{"formula": "SnGeSi4", "sg": "C2221, #20", "xc": "DFT-PBEsol", "average volume per atom [Å³ per atom]": 23}
{"formula": "Zn2HfSnO6", "sg": "P21/c, #14", "case": "biaxial ε_∥ = -1.5%, (010) plane", "xc": "MACE-MPA-0 (machine-learned potential)", "strain energy [meV/atom]": 5.158, "mean in-plane stress σ_∥ (positive = tensile) [GPa]": -4.862}
{"formula": "LaHgAl3", "sg": "I4mm, #107", "xc": "SevenNet-0 (machine-learned potential)", "average volume per atom [Å³ per atom]": 22}
{"formula": "GeC", "sg": "P3m1", "case": "-3% biaxial strain in the (0001) plane", "xc": "DFT (r2SCAN)", "cell length a [Å]": 3.129, "cell parameter along the c axis [Å]": 26.60, "density ρ [g/cc]": 6.231, "avg. NN distance r_NN [Å]": 1.933, "shortest bond length from Ge to its first coordination sphere [Å]": 1.933, "d_max from Ge to its first coordination shell [Å]": 1.977}
{"formula": "CuCd2GaS4", "sg": "I-42m", "case": "-3.6% biaxial strain in the (100) plane", "xc": "DFT (r2SCAN)", "strain energy [meV/atom]": 13.09, "mean in-plane stress σ_∥ (positive = tensile) [GPa]": -2.748}
{"formula": "Pb2SeTe", "sg": "Pmc21", "case": "-1.5% biaxial strain in the (100) plane", "xc": "MACE-MPA-0 (machine-learned potential)", "average volume per atom [Å³ per atom]": 33}
{"formula": "Cu2MnSnSe4", "sg": "Pmm2", "xc": "DFT-PBE", "density ρ [g/cc]": 5.256, "avg. NN distance r_NN [Å]": 2.465, "lab value": "Cu2MnSnSe4 (tetragonal, I-42m): density 5.43 g/cm³ (X-ray density)"}
{"formula": "cubic strontium disilicide", "xc": "DFT-PBEsol", "K_0 [GPa]": 63, "lab value": "bulk modulus 50.3 GPa (SrSi2 type)"}
{"formula": "3R-MoSSe", "sg": "R3m", "xc": "optB88-vdW", "calculated band gap [eV]": 0.8, "lab value": "MoSSe (Janus 1H monolayer, P3m1): optical gap 1.75 eV (monolayer, 77 K, photoluminescence)"}
{"formula": "BAl2Sb2As", "sg": "P3m1, #156", "xc": "DFT-PBEsol", "enthalpy of formation [eV per atom]": 0.3}
{"formula": "ZnAl2O4 (zinc aluminate)", "sg": "Fd-3m, #227", "case": "keeping the CdAl2O4 lattice", "xc": "DFT (LDA)", "calculated minimum direct band gap [eV]": 3.343}
{"formula": "Ta2W3Mo", "sg": "Cmm2, #35", "xc": "optB88-vdW", "average volume per atom [Å³ per atom]": 17}